DFT results

BaHCl [P4/nmm] by r²SCAN+rVV10 → ΔE<sub>f</sub> -1.91 eV per atom
KBa<sub>3</sub>Hg<sub>2</sub>Sb<sub>2</sub>O<sub>12</sub> [No. 224] by r²SCAN+rVV10, from the Fermi surface → average Drude plasma frequency 2.68 eV
ZnBeTe<sub>2</sub>(110) surface [No. 33] by r2SCAN → surface energy γ 0.33 J m⁻²
ZnGeN2 [P-4m2], temperature: 300 by Boltzmann equation in PET-MAD, on a structure that the potential relaxed and DFT didn't → average lattice thermal conductivity at room temperature from the Boltzmann transport equation with a machine-learned potential 71.84 W/(m K), MLIP-BTE lattice thermal conductivity κ<sub>L</sub> in the best-conducting direction at room temperature 75.82 W/(m K), Boltzmann-transport lattice thermal conductivity κ<sub>l</sub> along the poorest-conducting direction at room temperature from a machine-learned force field 63.90 W/(m K), lattice thermal conductivity anisotropy ratio κ<sub>max</sub>/κ<sub>min</sub> at room temperature (BTE, machine-learned potential) 1.19, isotopically pure mean κ<sub>L</sub> at room temperature (MLIP, BTE) 85.65 W/(m K), average phonon linewidth-to-frequency ratio at room temperature from the Boltzmann transport equation with a machine-learned interatomic potential 0.45 %
ordered PtSe<sub>0.5</sub>S<sub>0.5</sub> [No. 132] by r²SCAN+rVV10 → magnetization M 0.00 μB/atom
baddeleyite-type TiO2 [P21/c] by r²SCAN+rVV10 → G-modulus 103 GPa, Young's modulus (Y) 265 GPa; vs expt.: TiO2 (phase not stated): Young's modulus 283 GPa (298 K, isotropic average from single-crystal elastic constants); TiO2 (rutile, P42/mnm): shear modulus 113.1 GPa
chalcopyrite cadmium germanium phosphide [No. 122], temperature: 300 by Boltzmann equation in r²SCAN → avg. lattice thermal conductivity (LTC) at room temperature with the r2SCAN meta-GGA 14.0 W/(m K), lattice thermal conductivity along the least conductive direction at room temperature (BTE, r2SCAN) 14.02 W/(m K), ratio of largest to smallest principal lattice thermal conductivity at room temperature from the phonon Boltzmann equation at the r²SCAN level 1.00, mean relative spectral width of the phonon modes at room temperature from Boltzmann transport theory at the r²SCAN level 0.68 %, relative coherence contribution to the lattice thermal conductivity at room temperature (BTE, r2SCAN) 0.97 %; vs expt.: thermal conductivity 11 W/(m K) (298 K)
PtTe<sub>3</sub> [No. 230] by r²SCAN+rVV10 → width of the energy window where the principal components of Re ε differ in sign 0.00 eV, chroma C* 2, L* 88, redness (a*) 0.00, b* color value (+ yellow, − blue) -1, minimum principal-axis plasma energy ħω_p,min 5.19 eV
Pd<sub>3</sub>Pb<sub>2</sub>S<sub>2</sub> [No. 59] by r2SCAN → V/N 20.9 Å³ per atom
CuBe [No. 129] by PBEsol → magnetization M 0.00 μB/atom
BaMgZnP2 [P3m1] by r²SCANh → ΔE<sub>f</sub> -0.99 eV per atom
Ag<sub>2</sub>InAlO<sub>4</sub>(10-10) surface [No. 164] by r2SCAN → surface energy γ 0.58 J m⁻²
ZnTe2 [Pa-3], temperature: 600, bands: hse06, carriers: electrons, doping: 19 by AMSET without the carriers' screening of phonons (r²SCAN's bands fitted to HSE06's, with spin-orbit coupling) → POP share of the total electron scattering rate at 600 K (pure crystal) 86 %, polar optical phonon scattering rate of electrons in the pure crystal at 600 K 82.0 per ps, Seebeck coefficient calculated with AMSET at 600 K and an electron concentration of 10¹⁹ cm⁻³ -382 μV K⁻¹
V<sub>2</sub>CH [No. 164] by r2SCAN → line resistivity at 8 nm linewidth and 300 K (square cross-section, r2SCAN) 19.6 μΩ cm
Y<sub>2</sub>RuB<sub>6</sub> [No. 55] by r2SCAN → ΔE<sub>f</sub> -0.73 eV per atom
PbBi<sub>2</sub>Te<sub>2</sub>Se<sub>2</sub> [No. 166] by HSE06+D3 → calculated band gap E<sub>g</sub> 0.44 eV
Tb<sub>5</sub>P<sub>2</sub>S<sub>3</sub> [No. 71] by r2SCAN → G-modulus 63 GPa, Young's modulus (Y) 155 GPa
CuGe<sub>3</sub>Si [No. 166] by Meep, on r²SCAN → wire grid polarizer contrast ratio at 365 nm 46.1 dB, wire-grid polarizer transmittance at 365 nm 60 %
LiGa2TaN4 [Pc] by r2SCAN → V/N 12.0 Å³ per atom
CdMnAlF<sub>7</sub>(10-1) surface [No. 11] by r²SCAN+U → surface energy γ 0.59 J m⁻²
Nb<sub>6</sub>IrSi(211) surface [No. 200] by r2SCAN → surface energy γ 2.42 J m⁻²
BaCu<sub>2</sub>O<sub>4</sub> [No. 65], temperature: 900, bands: hse06, carriers: electrons, doping: 19 by strained cells' stresses (r²SCAN) → longitudinal modulus M passed to AMSET 108 GPa
kyanite (Al2SiO5) [P-1] by fully quasi-harmonic phonons in HSE06 (with r²SCAN's k-mesh correction) → α<sub>V</sub>/3 (300 K, full QHA, HSE06) 5.6 ×10⁻⁶ K⁻¹; vs expt.: linear thermal expansion coefficient 8.37 10⁻⁶/K (single crystal, 298 to 1073 K, single-crystal X-ray diffraction)
Nb9Ge2Sb [P-3c1], (20-21) surface by r2SCAN → surface energy γ 2.14 J m⁻²